Computed values

formula, symmetry, system, method, remark, result, experimental value
AgVOSe, Pmm2, "point defect N_O, doped with 25% nitrogen", hybrid DFT (HSE06), -, net magnetic moment of the simulation cell (spin only) 7 μB; maximum site-projected spin moment 1.891 μB, -
titanium monosulphide (11-20) surface, P-6m2, 8.1 Å slab, DFT (PBE), -, D(E) averaged from about 0.2 eV below to about 0.2 eV above EF 0.920 states/eV per atom, -
SrCaSi (strontium calcium silicide), Pnma, "(001) facet, 9.1 Å slab", hybrid DFT (HSE06), -, computed band-gap energy 0.59 eV, -
Co2NiSi6 (cobalt nickel silicide), P-3m1, "(11-20) facet, 7.5 Å slab", PET-MAD-S 1.6 (machine-learned potential), -, E_surf 1.74 J/m2, -
Ti4AlSi3 (titanium aluminum silicide), Pm, -, MS2, -, D(E) averaged from about 0.4 eV below to about 0.4 eV above EF 0.492 states/eV per atom, -
Sb3Se8, R-3, -, DFT (PBE), doubtful: it relaxed to a cell whose proportions differ from the given one's by over 8%, bulk modulus B0 25 GPa, -
CsCl-type TiCo, -, -, vdW-DF, doubtful: it includes the strain energy of another functional's geometry, formation enthalpy -0.40 eV per atom, "formation enthalpy = -82.6 kJ/mol (298 K, direct synthesis calorimetry)"
YGaAlN3, Cm, "Sn substituting for Al, 1 in 6", DFT (r2SCAN), -, computed widest band gap in the vicinity of the Fermi level 2.740 eV; computed occupied-unoccupied gap 0.000 eV, -
Mg3Cd2BeZn2S8, Cmm2, -, TPSS, -, conduction-band effective mass 0.22 m_e, -
Li2NbBiO6 (lithium niobium bismuth oxide), R-3, "(11-20) facet, 10.4 Å slab", HSE06@PBE, -, computed band-gap energy 2.35 eV, -
intermetallic Ni6AuCu2Sn3 (10-10) surface, P-3m1, 7.3 Å slab, r2SCAN+rVV10, -, D(E) averaged from about 0.2 eV below to about 0.2 eV above EF 0.663 states/eV per atom, -
HfZrBr8 (hafnium zirconium bromide), P2, -, HSE06@PBE, -, computed band-gap energy 4.21 eV, -
intermetallic Li2AgAl (110) surface, F-43m, 11.0 Å slab, rSCAN, -, work function Φ 3.93 eV, -
InGaSSe, R3m, "sheet, 3 layers", hybrid DFT (HSE06), doubtful, electron affinity 3.76 eV, -
Sb2BiBrI2, P2_1, -, DFT (PBE), -, cell volume per atom 38.3 Å³ per atom, -
Zn2SSe, R3m, "(11-20) surface, 3.9 Å film", DFT (PBEsol), -, E_surf 0.37 J/m2, -
PbSnTe3 (lead tin telluride), R3m, -, DFT (PBE), -, lowest Γ-point phonon frequency excluding acoustic modes (imaginary reported as negative) 31.18 cm-1, -
GeSi4, Cm, "Mg substituting for Si (site 6 of 8), 1 in 24", PET-OMAD-S (machine-learned potential), -, ΔE_sub 1.75 eV, -
ZrSnS2Se2, Pm, "nanosheet, thickness 1 layer", DFT-LDA, doubtful, work function Φ 6.42 eV, -
SrAgNiAs2 (strontium silver nickel arsenide), I-4m2, "(100) facet, 8.5 Å slab", DFT (PBEsol), -, work function Φ 3.85 eV, -
Mo2Pt4NiSi5, Pm, -, DFT (PBEsol), -, formation enthalpy -0.53 eV per atom, -
Al2SbAs, P-4m2, -, RPBE+D3, -, G_VRH 34.31 GPa; Hill-averaged Young's modulus 86.58 GPa; mixing enthalpy with respect to F-43m AlAs and F-43m AlSb 32.87 meV/atom; νH 0.262; isotropic aggregate VP 5.185 km/s; vt (polycrystal) 2.946 km/s, -
rock-salt zinc monoxide, Fm-3m, -, SevenNet-l3i5+D3(BJ) (machine-learned potential), -, cell volume per atom 10.0 Å³ per atom, "ZnO (P63mc): volume = 11.90 Å³/atom (298 K, diffraction)"
In2Ga3AlN6, P3m1, "neutral N vacancy (site 1 of 6), 48-atom cell, from the pure elements", DFT (PBEsol), -, formation enthalpy 2.57 eV, -